Simulation summary

When monoclinic HgPtCl6 (C2/m, No. 12) (-3% uniaxial strain along [001]) is calculated with HSE06+D3, the longest Hg–X distance (X = first-shell neighbor) is 2.874 angstrom and the average Poisson strain is 0.924 %.
When ZrS3 (P21/m) (+2% uniaxial strain along [100], other dimensions held) is calculated with HSE06+D3, the average nearest-neighbor distance is 2.320 angstrom, the shortest bond length from Zr to its first coordination sphere is 2.592 angstrom and the longest Zr–X distance (X = first-shell neighbor) is 2.755 angstrom.
Measurements on Cu2GeS3 (Cc) find a formation enthalpy of -213.7 kJ/mol (298 K, EMF with Cu4RbCl3I2 solid electrolyte). We ran PET-MAD-S 1.6 (machine-learned potential) on orthorhombic Cu2GeS3 (Cmc2_1, No. 36) and found that its E_form is -0.43 eV per atom.
In experiments on unstrained InN (P63mc), the volume is 15.39 Å³/atom (diffraction). We ran DFT (LDA) on cubic InN (+1.2% biaxial strain in the (001) plane) and found that its average volume per atom is 15.1 Å³/atom.
When cubic Ba2TaSnO6 (Fm-3m, No. 225) is calculated with MACE-MPA-0 (machine-learned potential), the bulk modulus B0 is 91 GPa.
When orthorhombic K2MgTe2 (Ibam, No. 72) is calculated with DFT-r2SCAN, the lowest ω_opt(Γ) (< 0 if imaginary) is 44.88 cm⁻¹, the mean clamped-ion dielectric constant is 3.922 and the static refractive index n(0) averaged over directions is 1.980.
We ran DFT-PBEsol on tetragonal ordered CuIn0.5Al0.5S2 (I-42m, No. 121) and found that its average volume per atom is 19.3 Å³/atom.
When Cd2Sn2SSe2Te (Pmm2) (on the lattice of Sn2Pb2SSe2Te) is calculated with PET-MAD-S 1.6 (machine-learned potential), the lowest ω_opt(Γ) (< 0 if imaginary) is -82.73 cm⁻¹.
Measurements on NaBiS2 (alloy, Fm-3m) find a band gap of 1.4 eV (nanostructure, optical absorption). We ran B1WC on monoclinic NaBiS2 (Pm, No. 6) (remark: doubtful) and found that its computed band gap Eg is 0.83 eV.
When orthorhombic HfSnS2Se2 (Imm2, No. 44) is calculated with PET-OMAD-S (machine-learned potential), the E_form is -0.88 eV per atom.
We ran DFT-r2SCAN on tetragonal Zr4GaSi (I422, No. 97) and found that its average volume per atom is 19.9 Å³/atom.
We ran PET-MAD-S 1.6 (machine-learned potential) on Hg3Zn2STe4 (Cm) (remark: without LO-TO splitting) and found that its ω_max(Γ) is 283 cm⁻¹.
When cubic Li2SrOsO6 (Fm-3m, No. 225) is calculated with AM05, the computed band gap Eg is 0.92 eV.
We ran PET-OMAD-S (machine-learned potential) on tetragonal CaMgSb (I4/mmm, No. 139) and found that its average volume per atom is 25.9 Å³/atom.
When monoclinic Cu2CdSiSSe3 (Cm, No. 8) (-1.6% uniaxial strain along [100]) is calculated with PET-MAD-S 1.6+D3(BJ) (machine-learned potential), the lowest ω_opt(Γ) (< 0 if imaginary) is 40.82 cm⁻¹.
When trigonal BS (P-3m1, No. 164) is calculated with DFT (LDA), the structural energy difference relative to the R3m form is -1.38 meV/atom.
We ran PET-OMAD-S (machine-learned potential) on tetragonal Pd2AuAl (P4/mmm, No. 123) and found that its bulk modulus B0 is 168 GPa.
When Mg2CdZnSe4 (P-4m2) is calculated with DFT-PBEsol, the E_form is -0.90 eV per atom.
When Au2ZnSiS4 (Pmn21) is calculated with DFT-HSE06 (remark: without LO-TO splitting), the ω_max(Γ) is 524 cm⁻¹.
We ran DFT-HSE06 on AgBiOSe (P4/nmm) (-1.5% biaxial strain in the (110) plane) and found that its cell length a is 3.984 angstrom, its lattice constant c is 9.369 angstrom, its mass density is 9.198 g/cm3, its average nearest-neighbor distance is 2.543 angstrom, its shortest bond length from Bi to its first coordination sphere is 2.332 angstrom and its longest Bi–X distance (X = first-shell neighbor) is 2.332 angstrom.
When Cd3Zn2Se2Te3 (R3m) is calculated with LMBJ, the computed band gap Eg is 1.51 eV.
When hexagonal WS2O (P6/mmm, No. 191) is calculated with SOGGA, the E_form is -0.72 eV per atom.
When monoclinic AlNbO4 (P2/c, No. 13) is calculated with DFT (LDA), the E_form is -3.23 eV per atom.
We ran DFT-r2SCAN on Y2ScInN4 (Pmm2) and found that its cell length a is 3.356 angstrom, its cell parameter along the b axis is 4.796 angstrom, its lattice constant c is 6.653 angstrom, its mass density is 6.103 g/cm3, its average nearest-neighbor distance is 2.332 angstrom and its shortest bond length from Y to its first coordination sphere is 2.350 angstrom.
We ran HSEsol on trigonal ordered TaZr0.5Ti0.5N2 (P3m1, No. 156) and found that its N(E) within ~0.2 eV of EF is 0.257 states/eV per atom.
We ran PBEsol+D3 on tetragonal Ag2GaBO4 (I-4, No. 82) (+1.5% biaxial strain in the (001) plane) and found that its computed band gap Eg is 0.29 eV.
We ran DD-RSH-CAM on rhombohedral H3OI (R3m, No. 160) and found that its computed direct band gap is 6.621 eV.
We ran DFT-HSE06 on monoclinic Zn2SnSeS3 (Cm, No. 8) and found that its cell length a is 7.800 angstrom, its cell parameter along the b axis is 7.894 angstrom, its lattice constant c is 6.623 angstrom, its mass density is 4.231 g/cm3, its average nearest-neighbor distance is 2.381 angstrom and its β (conventional cell) is 125.2 °.
We ran PBEsol+D3(BJ) on Rb2SCl6 (Fm-3m) (+0.5% uniaxial strain along [111]) (remark: without LO-TO splitting) and found that its ω_max(Γ) is 360 cm⁻¹.
When tetragonal InBN2 (P-4m2, No. 115) (+1.5% biaxial strain in the (110) plane) is calculated with DFT-PBEsol, the average volume per atom is 10.0 Å³/atom.
We ran SCAN on FeB (P-6m2) and found that its N(E) within ~0.2 eV of EF is 0.394 states/eV per atom and its average Fermi velocity is 4.019 10⁵ m/s.
We ran HSE12s on tetragonal ZrIr2Ga (I4/mmm, No. 139) and found that its N(E) within ~0.2 eV of EF is 0.189 states/eV per atom and its average Fermi velocity is 10.04 10⁵ m/s.